[DFT (PBEsol)] wurtzite SZn, +1% biaxial strain in the (0001) plane: hole mass (harmonic mean over directions) = 0.398 m_e, energy relative to the unstrained cell = 1.499 meV/atom, mean in-plane stress, positive in tension = 1.536 GPa; vs measured: unstrained SZn (P63mc): hole mass 0.49 m_e (in the basal plane, top)
[DFT (PBEsol)] MoVC2 (R3m): elastic constant C13 = 203.9 GPa, elastic constant C33 = 312.2 GPa, elastic constant C44 = 50.82 GPa, Drude plasma energy (mean over directions) = 4.636 eV, Drude plasma energy (in the basal plane) = 4.610 eV, Drude plasma energy (along c) = 4.688 eV